Calculated properties

AlInSc2N4 (space group R-3m, no. 166) was studied in PET-OMAD-S (machine-learned potential), where its heat of formation equals -1.3 eV atom⁻¹.
Within GW (G0W0 from PBE), CsCl-type RbBr (space group Pm-3m, no. 221) is found to have a calculated electronic band gap of 6.5 eV. As measured, RbBr (Fm-3m) has an optical gap of 6.6 eV (lowest absorption peak).
Within DFT (r2SCAN), rock-salt HfN (uniaxially strained by +2% along [001]) (remark: without LO-TO splitting) is found to have a top zone-centre optical mode of 501 cm⁻¹.
AlCuAg (space group P3m1, no. 156) was studied in EAM (force field), where its elastic modulus C44 equals 32.80 GPa, its Voigt-Reuss-Hill Poisson ratio ν_VRH equals 0.360, its longitudinal wave velocity of the polycrystalline aggregate equals 4.874 km s⁻¹, its transverse wave speed c_T in a polycrystalline solid equals 2.282 km s⁻¹ and its Θ_D (elastic) equals 307.6 K.
Within DFT (PBEsol), BAl2P3 (space group I-4m2, no. 119) is found to have a lowest ω_opt(Γ) (< 0 if imaginary) of 117.2 cm⁻¹, a Tr(κ_L)/3 at room temperature of 43.79 W/m·K, a κ_L perpendicular to c at room temperature of 49.28 W/m·K and a κ_l,avg (300 K, no isotope scattering) of 44.12 W/m·K.
Within PET-OMAD-S (machine-learned potential), CaRh2P2 (space group I4/mmm) (remark: without LO-TO splitting) is found to have a top zone-centre optical mode of 439 cm⁻¹.
Mg3NF3 (space group Pm-3m, no. 221) was studied in PET-OMAD-S (machine-learned potential) (remark: without LO-TO splitting), where its top zone-centre optical mode equals 590 cm⁻¹.
Within SevenNet-l3i5 (machine-learned potential), rock-salt ScP (space group Fm-3m) is found to have a mean atomic volume of 19 Å³ per atom. In the lab, it shows a volume of 18.74 Å³/atom (diffraction).
Ti2AlN (space group P63/mmc) was studied in BLYP, where its heat of formation equals -1.3 eV atom⁻¹.
Within DFT (PBEsol), BN (space group F-43m, no. 216) is found to have an incompressibility of 386 GPa. When it is measured, the bulk modulus is 387 GPa (zincblende, X-ray diffraction under pressure).
Within PET-MAD-S 1.6 (machine-learned potential), WVCN (space group R3m, no. 160) is found to have a mean atomic volume of 10 Å³ per atom.
HfZrN2 (space group R-3m, no. 166) was studied in DFT-LDA, where its mean atomic volume equals 11 Å³ per atom.
Within DFT (PBEsol), VTi2C3 (space group I4/mmm, no. 139) is found to have a mean atomic volume of 9 Å³ per atom.
NiHfGe (space group F-43m, no. 216) (-3.6% (001) biaxial strain) was studied in DFT (r2SCAN), where its mean atomic volume equals 16 Å³ per atom.
Within GW (G0W0 from PBEsol), Bi2SrO6 (space group P-31m, no. 162) is found to have a calculated direct gap E_g,dir of 2.775 eV.
wurtzite ZnO (space group P63mc) (+0.5% biaxial strain in the (0001) plane) was studied in DFT (PBEsol), where its calculated direct gap E_g,dir equals 0.728 eV. Experiment gives unstrained ZnO (P63mc) a band gap of 3.4 eV.
Within PBE+D3(BJ), rock-salt AgBr (at p = 4 GPa) is found to have a mean atomic volume of 22 Å³ per atom. As measured, AgBr (Fm-3m) at ambient pressure has a volume of 24.04 Å³/atom (diffraction).
zinc-blende CdS (space group F-43m) was studied in DFT (PBEsol), where its lattice parameter a equals 5.835 angstrom, its density ρ equals 4.831 g cm⁻³, its mean NN distance equals 2.526 angstrom, its shortest center-to-vertex distance in the Cd coordination polyhedron equals 2.526 angstrom and its distance from Cd to its farthest first-shell neighbor equals 2.526 angstrom. As measured, it has a = 5.82 Å (zincblende, synthetic) and a density of 4.82 g/cm³ (cubic).
Within mBJ, KMgH3 (space group Pm-3m) (-1.5% uniaxial strain along [111]) is found to have a calculated electronic band gap of 4.9 eV.
AgLaSb2 (space group P4/nmm, no. 129) (at p = 2 GPa) was studied in PET-OMAD-S (machine-learned potential), where its incompressibility equals 72 GPa. As measured, AgLaSb2 (tetragonal ZrCuSiAs-type, P4/nmm) has a bulk modulus of 67.5 GPa (powder, 300 K, synchrotron XRD under pressure).
delafossite CuAlO2 (space group R-3m) (-3% biaxial strain in the (0001) plane, other dimensions held) was studied in DFT-LDA, where its calculated electronic band gap equals 2.1 eV.
VWN (space group R3m, no. 160) was studied in DFT (r2SCAN), where its basal-plane resistivity due to electron-phonon scattering at room temperature equals 43.21 uOhm cm, its c-axis electron-phonon resistivity at room temperature equals 44.11 uOhm cm, its electron-phonon coupling strength λ equals 0.724 and its average distance an electron travels between collisions at room temperature equals 2.790 nm.
Y2SeS (space group P4/mmm, no. 123) was studied in DFT-LDA, where its mean atomic volume equals 21 Å³ per atom.
InBN2 (space group P-4m2, no. 115) (biaxially strained by +1% in the (001) plane, cell otherwise fixed) was studied in DFT (PBE), where its strain energy per atom equals 2.750 meV/atom and its direction-averaged in-plane stress σ_ip (positive for tension) equals 4.171 GPa.
Ge5Si (space group P3m1, no. 156) was studied in GFN1-xTB (tight binding), where its calculated electronic band gap equals 0.2 eV.
Within DFT (PBE), O3-ScNaO2 (space group R-3m, no. 166) (-1% (0001) biaxial strain) is found to have a m_e* of 1.11 m0.
Within PET-OMAD-S (machine-learned potential), CaBGeH (space group P3m1) is found to have an incompressibility of 81 GPa.
FeTi (space group Pm-3m, no. 221) (using the TiRe cell parameters) was studied in DFT-LDA, where its DOS near E_F (about ±0.2 eV) equals 0.399 states/eV per atom, its mean Fermi speed equals 3.027 10⁵ m/s, its polycrystalline shear modulus in the Voigt-Reuss-Hill approximation equals 62.63 GPa, its E_Hill equals 155.5 GPa, its elastic modulus C11 equals 246.7 GPa and its elastic modulus C12 equals 27.14 GPa. In the lab, unstrained FeTi (B2 (CsCl type), Pm-3m) shows a C11 of 310 GPa (ultrasonic resonance and velocity) and a C12 of 86 GPa (ultrasonic resonance and velocity).
Within DFT (PBEsol), Zn4TeSe3 (space group P-43m, no. 215) is found to have a hole conductivity effective mass (directional harmonic mean) of 0.196 m0, a polycrystalline shear modulus in the Voigt-Reuss-Hill approximation of 27.51 GPa, an E_Hill of 71.71 GPa, a largest normal-mode wavenumber at the simulation cell's Brillouin-zone center of 205.3 cm⁻¹, a mixing energy relative to ZnSe and ZnTe in the F-43m structure of 17.72 meV/atom and a Voigt-Reuss-Hill Poisson ratio ν_VRH of 0.303.
zinc-blende BP (space group F-43m) (at 10 GPa) was studied in GW (G0W0 from PBE), where its calculated direct gap E_g,dir equals 4.359 eV. In experiments on BP (F-43m), the smallest direct gap is 4.25 eV (film, photo- and electroreflectance).
Within PET-OMAD-S (machine-learned potential), TaNbC (space group P3m1) is found to have an incompressibility of 210 GPa.
hexagonal close-packed Mg was studied in DFT (PBE), where its mean atomic volume equals 23 Å³ per atom. As measured, it has a volume of 23.24 Å³/atom (diffraction).